Computed values

| formula | space group | system | functional | remark | result | measured |
|---|---|---|---|---|---|---|
| YAgSSe | No. 35 | - | DFT (PBEsol) | doubtful | direction-averaged optical dielectric constant 9.067; orientationally averaged refractive index in the long-wavelength limit 3.011 | - |
| BaSrSbF | P4/nmm | on the lattice of BaSrBiF | DFT (PBEsol) | doubtful | direction-averaged optical dielectric constant 6.899; orientationally averaged refractive index in the long-wavelength limit 2.627 | - |
| CdMg2S2O | Cm | - | DFT (r2SCAN) | doubtful | direction-averaged optical dielectric constant 4.368; orientationally averaged refractive index in the long-wavelength limit 2.090 | - |
| Zn2InPN4 | Pmn21 | - | DFT (r2SCAN) | - | direction-averaged optical dielectric constant 5.419; orientationally averaged refractive index in the long-wavelength limit 2.328 | - |
| Mg₂Zn₄S₂Te₃Se | No. 5 | - | DFT (PBEsol) | doubtful | direction-averaged optical dielectric constant 6.955; orientationally averaged refractive index in the long-wavelength limit 2.637 | - |
| Al₄SnSiTe₂ | No. 82 | - | DFT (PBEsol) | doubtful | direction-averaged optical dielectric constant 12.45; orientationally averaged refractive index in the long-wavelength limit 3.528 | - |
| Cs₂K₂ZnBi₂ | No. 166 | - | DFT (PBEsol) | doubtful | direction-averaged optical dielectric constant 6.309; orientationally averaged refractive index in the long-wavelength limit 2.512 | - |
| GaBAl₄N₆ | No. 8 | - | r2SCAN+D3(BJ)-ATM | - | direction-averaged optical dielectric constant 4.590; orientationally averaged refractive index in the long-wavelength limit 2.143 | - |
| SrY2O4 | Pnma | - | r2SCAN+D3(BJ)-ATM | - | direction-averaged optical dielectric constant 3.855; orientationally averaged refractive index in the long-wavelength limit 1.963 | - |
| MgO | Fm-3m | - | DFT (r2SCAN) | - | direction-averaged optical dielectric constant 2.998; orientationally averaged refractive index in the long-wavelength limit 1.732; refractive index difference n_e − n_o 0.000 | electronic permittivity 2.95 (rocksalt, single crystal, 295 K, infrared reflectance), refractive index 1.74 (at 589 nm) |
| TaBiV₂O₁₀ | No. 38 | - | PBEsol+U | doubtful | direction-averaged optical dielectric constant 6.183; orientationally averaged refractive index in the long-wavelength limit 2.486 | - |
| Tl2SBr2Cl4 | I4/mmm | - | DFT (LDA) | - | direction-averaged optical dielectric constant 6.542; orientationally averaged refractive index in the long-wavelength limit 2.558 | - |